Computed values

Compound & Symmetry & Case & Functional & Remark & Top optical phonon [cm⁻¹] & experimental value \\
\hline
Ga2BiSbSe8 & Cmmm & - & MACE-MPA-0 (machine-learned potential) & without LO-TO splitting & 200 & - \\
Pd$_3$CuIn$_2$ & P4/mmm & - & GGA-PBEsol & without LO-TO splitting & 189 & - \\
ZnIn$_2$SnN$_4$ & I$\bar{4}$ & lattice fixed to that of ZnGa$_2$SnN$_4$ & r²SCAN & without LO-TO splitting & 760 & - \\
RbMg$_4$P$_2$As & P4/mmm & - & r²SCAN & without LO-TO splitting & 358 & - \\
Ba$_2$NiTeO$_6$ & Fm$\bar{3}$m & - & GGA-PBEsol & not the ground state; without LO-TO splitting & 627 & Ba2NiTeO6 (R-3m): highest zone-centre phonon = 750.7 cm⁻¹ (powder, Raman at ambient conditions) \\
Ti2GaN & R-3m & at 5 GPa & HSE & without LO-TO splitting & 636 & - \\
Hf6O & P-31m & on the lattice of Ti6O & GGA-PBEsol & without LO-TO splitting & 613 & - \\
In$_2$Al$_2$AsSb$_3$ & P$\bar{4}$m2 & - & HSE & without LO-TO splitting & 336 & - \\